First-principles data

| crystal | space group | functional | average volume per atom [Å^3/atom] | experiment |
|---|---|---|---|---|
| TlSe-type thallium indium sulfide | I4/mcm | r2SCAN | 26.1 | TlInS2 (P63/mmc): volume 23.63 Å³/atom (diffraction) |
| scheelite-type sodium technetate(VII) | - | r2SCAN | 13.7 | - |